DFT results

V8GaC4 [C2/m], isolated Nb impurity by r²SCAN => Nb solution energy E_sol -0.17 eV, enthalpy of dissolution per Nb atom at saturation 0.19 eV, V(cell with one Nb solute) − V(pristine cell) 4.5 Å^3
fluorite-type CuAl2 [Fm-3m] by r²SCAN => rigidity modulus 64 GPa, elastic modulus 160 GPa [measured: CuAl2 (I4/mcm): shear modulus = 41.4 GPa (4.2 K, ultrasonic pulse-echo); CuAl2 (theta phase, I4/mcm): Young's modulus = 109.9 GPa (4.2 K, pulse-echo-overlap ultrasound)]